DFT results

ICl3 (P-1) (at 6 GPa) was studied in HISS, where its calculated lowest direct bandgap equals 3.089 eV. ZrNi2As2 (I4/mmm) was studied in PBEsol, where its density of states within about 0.2 eV of the Fermi energy equals 0.524 states/eV per atom, its C11 equals 212.0 GPa, its C12 equals 124.4 GPa, its C13 equals 130.7 GPa, its C33 equals 177.9 GPa and its C44 equals -2.71 GPa. NaIn$_3$P$_2$Te$_2$ (#115) (-1% biaxial strain in the (001) plane) was studied in r2SCAN, where its volume equals 31.1 Å³/atom. sodium tetrahydrogallate (#63) was studied in LDA, where its ΔH$_f$ equals -0.22 eV/atom. RbNa$_2$TeF (#123) was studied in HSE06, where its calculated lowest direct bandgap equals 2.346 eV. zinc metatitanate (#62) (on the lattice of ZnZrO3) was studied in LDA (remark: doubtful: a control may not isolate what it is meant to, or may not be quite as described), where its calculated bandgap energy equals 2.07 eV. Experiment gives unstrained ZnTiO3 (R-3) a band gap of 3.1 eV. Within LDA+SOC, D022 VPt$_3$ (+3% biaxial strain in the (100) plane) is found to have a net magnetic moment μ of 0.10 μ_B/atom. When unstrained VPt3 (I4/mmm) is measured, the saturation moment per atom is 0.025 μB (4.2 K, high-field magnetization to 150 kOe). Within PET-MAD-S 1.6+D3(BJ) (machine-learned potential), CsSnGaF6 (P1) is found to have a bulk modulus K of 24 GPa. Within HSE06, ScTiN (#187) is found to have a lowest zone-centre optic mode frequency (negative when imaginary) of 101.7 1/cm. La$_2$AuZnAg$_2$ (#8) was studied in HSE06, where its volume equals 24.4 Å³/atom. ScAlN2 (P4/mmm) (-0.8% biaxial strain in the (001) plane) was studied in DD-r²SCANH, where its calculated bandgap energy equals 1.74 eV. Mg2ZnO3 (P-3m1) was studied in HSE06, where its calculated bandgap energy equals 4.97 eV. fergusonite lanthanum niobate (#15) was studied in HSE06, where its calculated lowest direct bandgap equals 5.363 eV. As measured, LaNbO4 (C2/c) has a band gap of 4.35 eV (monoclinic fergusonite, powder, UV-vis diffuse reflectance). NbWSiC$_3$ (#156) (-0.8% biaxial strain in the (10-10) plane) was studied in LDA, where its volume equals 12.0 Å³/atom. Within LDA, Ni$_2$CuZn$_5$ (#139) is found to have a density of states within about 0.2 eV of the Fermi energy of 0.383 states/eV per atom. SnBi$_2$Se$_2$Te$_2$ (#160) (+0.8% biaxial strain in the (0001) plane) was studied in B3LYP+SOC (remark: doubtful: the k-points may have missed a band edge, or a crossing of bands), where its calculated bandgap energy equals 0.29 eV.